Q: What does rSCAN give for Ta3BiN4O4 (Cm)?
A: The calculated bandgap is 1.62 eV.

Experiment gives unstrained CsGeI3 (R3m) a band gap of 1.74 eV (300 K, band-edge photoluminescence peak).
Q: What does GGA-PBEsol give for cubic CsGeI₃ (Pm3̄m, cubic) (on the lattice of RbGeI3)?
A: The calculated direct gap Eg,dir is 0.234 eV.

Q: What does GGA-PBE give for Zn2SiO4 (I-42d) (+3.6% uniaxial strain along [001], other dimensions held)?
A: The strain energy per atom is 7.615 meV/atom and the stress along the uniaxial loading direction (positive for tension) is 5.548 GPa.

Q: What does GFN1-xTB (tight binding) give for TaWMo2S8 (Pmm2)?
A: The lowest zone-center optical phonon frequency (negative if imaginary) is 21.39 1/cm.

Experimentally, Mo (Im-3m) has a bulk modulus of 261 GPa (293 K).
Q: What does revTPSS give for bcc Mo?
A: The incompressibility is 284 GPa.

Task: estimate the optB88-vdW result for Cs₂Pb₂Cl₃Br₃ (P4̄m2, tetragonal) (remark: doubtful: it includes the strain energy of another functional's geometry).
Answer: ΔHf -1.68 eV per atom

Task: estimate the PBE+U result for SrCaTi₂O₆ (Cmmm, orthorhombic).
Answer: calculated direct gap Eg,dir 2.589 eV

Task: estimate the r²SCAN result for Cd₈Se₃Te₅ (Pm, monoclinic) (Pm order with 33% unlike pairs).
Answer: atomic volume 32.8 Å3/atom

Q: What does MACE-MPA-0+D3(BJ) (machine-learned potential) give for LaYS₃ (P3m1, trigonal) (+0.5% uniaxial strain along [11-20]) (remark: without LO-TO splitting)?
A: The highest phonon wavenumber at q = 0 (without LO–TO splitting) is 286 1/cm.

Task: estimate the GGA-PBEsol result for InTl₂GaSe₄ (P2/m, monoclinic).
Answer: calculated bandgap 0.00 eV

In experiments on unstrained SiC (β (cubic, 3C), F-43m), the band gap is 2.3 eV.
Q: What does GGA-PBE give for 3C-SiC (F4̄3m, cubic) (+1% biaxial strain in the (001) plane)?
A: The calculated bandgap is 1.20 eV.

Q: What does optB88-vdW give for WMoTe₄ (P6̄m2, hexagonal) (+3% biaxial strain in the (0001) plane)?
A: The calculated direct gap Eg,dir is 0.643 eV.

Task: estimate the LDA result for InAl₃O₆ (C2/m, monoclinic) (remark: doubtful).
Answer: hole effective mass (harmonic mean over directions) 1.329 m_0

Q: What does GGA-PBEsol give for Ti₂Hf₃Nb₂C₇ (Imm2, orthorhombic) (-0.75% biaxial strain in the (001) plane)?
A: The a-axis lattice constant is 3.143 Å, the unit-cell edge length b is 4.448 Å, the lattice parameter c is 22.21 Å, the crystal density is 9.638 g/cm^3, the mean NN distance is 2.202 Å and the shortest bond length from C to its first coordination sphere is 2.158 Å.

Task: estimate the vdW-DF2 result for Sc8P3I3 (C2/m).
Answer: mean density of states in a window of roughly ±0.4 eV centred on EF 0.848 states/eV per atom

Q: What does LDA give for In₄NPAs₂ (Cm, monoclinic) (+2.4% biaxial strain in the (001) plane, other dimensions held)?
A: The strain energy per atom is 12.72 meV/atom and the mean in-plane stress (negative in compression) is 3.411 GPa.